DFT results

When MnS [R-3m] is calculated with TASK, the largest spin moment on one atom is 4.346 μB. Measurements on MnS (α, Fm-3m) find an ordered moment of 5 μB (for Mn, low temperature, neutron diffraction).
We ran PBEsol on MoWNb2O8 [Pmmm] and found that its volume is 11.3 Å³/atom.
When BaSrHf2O6 [Amm2] is calculated with PBEsol, the electron effective mass is 0.46 m_e.
We ran GW (G0W0@PBEsol) on VAlO4 [Cmmm] and found that its computed smallest direct gap is 1.479 eV.
We ran MACE-MPA-0 (machine-learned potential) on TiSi [Cmmm] (-1% uniaxial strain along [010]) and found that its volume is 14.4 Å³/atom.
When CsCl-type AlNi is calculated with PBE, the volume is 12.1 Å³/atom. As measured, AlNi (Pm-3m) has a volume of 11.96 Å³/atom (diffraction).
When RbKFBr [Pmmm] (at 1 GPa) is calculated with PBE, the computed band gap is 4.73 eV.
We ran r2SCAN on SnHg2NiLi4 [R3m] (-0.8% uniaxial strain along [0001]) and found that its lattice constant a is 4.492 Å, its lattice constant c is 22.43 Å, its density is 7.708 g/cm³, its mean distance to the nearest neighbour is 2.637 Å, its shortest distance from Li to its first shell of neighbours is 2.496 Å and its longest distance from Li to its first shell of neighbours is 3.373 Å.
We ran PBE on SrRuPt [Imma] (remark: doubtful: it includes the strain energy of another functional's geometry) and found that its formation energy is -0.24 eV/atom.
We ran PBEsol on InGa6As7 [R3m] (-1.6% biaxial strain in the (11-20) plane) and found that its volume is 22.9 Å³/atom.
When MgF2 [Pbcn] is calculated with CHGNet 0.3.0 (machine-learned potential), the bulk modulus is 84 GPa. Experiment gives MgF2 (Pbcn) a bulk modulus of 69 GPa (α-PbO2 type).
When 1T-PtSe2 [P-3m1] (+1.5% shear strain between [1-100] and [0001]) is calculated with PBE+D3(BJ), the lowest optical phonon at the zone centre (negative if imaginary) is 159.9 cm⁻¹.
When In4Ga4SSe7 [P3m1] (at 8 GPa) is calculated with PBE+D3(BJ), the volume is 22.4 Å³/atom.
We ran PBE on ZrBaO3 [Pm-3m] (on the lattice of BaMoO3) and found that its computed smallest direct gap is 3.465 eV. Experimentally, unstrained ZrBaO3 (cubic perovskite, Pm-3m) has a smallest direct gap of 5.3 eV (Gamma-Gamma).
When BaSr2P2O8 [R-3m] is calculated with HSE06@PBE, the computed smallest direct gap is 7.225 eV.
We ran LDA on InTlSb2 [P4/mmm] and found that its density of states within about 0.2 eV of the Fermi level is 0.479 states/eV per atom and its mean Fermi velocity is 8.525 10⁵ m/s.